{"compound": "AlB3P4", "space_group": "Imm2, No. 44", "method": "GFN1-xTB (tight binding)", "volume [Å³/atom]": 18.8}
{"compound": "ZrGa", "space_group": "Pnma, No. 62", "method": "PET-MAD-S 1.6 (machine-learned potential)", "volume [Å³/atom]": 19.4, "experimental value": "ZrGa (I41/amd): volume = 19.20 Å³/atom (diffraction)"}
{"compound": "Mo3FeN4", "space_group": "P2/m", "system": "-1.5% uniaxial strain along [010]", "method": "DFT (PBE)", "volume [Å³/atom]": 9.8}
{"compound": "WVN2", "space_group": "P3m1", "method": "WC", "volume [Å³/atom]": 11.2}
{"compound": "CsLiClBr", "space_group": "R3m", "system": "at 1.5 GPa", "method": "WC", "volume [Å³/atom]": 27.2}
{"compound": "Cr6IrPd", "space_group": "P-6m2, No. 187", "method": "DFT (PBEsol)", "volume [Å³/atom]": 12.1}
{"compound": "GeS2", "space_group": "Ibam", "system": "+2.4% biaxial strain in the (001) plane", "method": "rVV10", "volume [Å³/atom]": 27.1, "experimental value": "unstrained GeS2 (I-42d): volume = 22.88 Å³/atom (diffraction)"}
{"compound": "Sr2YCo13B2", "space_group": "P6/mmm, No. 191", "method": "DFT (PBE)", "volume [Å³/atom]": 13.4}